We ran PBE on hexagonal beryllium yttrium arsenide (Be3Y2As4) [P-6m2] and found that its volume is 22 Å³ per atom.
We ran MACE-MPA-0 (machine-learned potential) on orthorhombic GeLi2O3 [Cmc2_1] and found that its volume is 11 Å³ per atom. In the lab, GeLi2O3 (Cmc21) shows a volume of 10.66 Å³/atom (diffraction).
We ran PBEsol on LaFeSi [P4/nmm] and found that its volume is 19 Å³ per atom.
When cubic diamond (C) is calculated with r2SCAN, the volume is 6 Å³ per atom. When C (Fd-3m) is measured, the volume is 5.67 Å³/atom (323 K, diffraction).
We ran SevenNet-0 (machine-learned potential) on t-LaNbO4 and found that its volume is 15 Å³ per atom. When LaNbO4 (C2/c) is measured, the volume is 13.95 Å³/atom (diffraction).
We ran PBEsol on pyrite O2Ti and found that its volume is 9 Å³ per atom. Measurements on O2Ti (P42/mnm) find a volume of 10.41 Å³/atom (diffraction).
When ErP [Fm-3m] is calculated with r2SCAN (remark: not the ground state), the volume is 22 Å³ per atom.
We ran PBEsol on monoclinic Hf2O8SiSn [Pm] and found that its volume is 11 Å³ per atom.
We ran r2SCAN on hexagonal AuZnGa intermetallic [P-62m] and found that its volume is 17 Å³ per atom.
We ran r2SCAN on trigonal tantalum niobium vanadium nitride (Ta4NbVN6) [P3] and found that its volume is 11 Å³ per atom.
We ran PET-OMat-S (machine-learned potential) on NbW [Pm] and found that its volume is 17 Å³ per atom.
When alpha-PbO2-type O2Sn is calculated with r2SCAN, the volume is 12 Å³ per atom. Measurements on O2Sn (P42/mnm) find a volume of 11.92 Å³/atom (diffraction).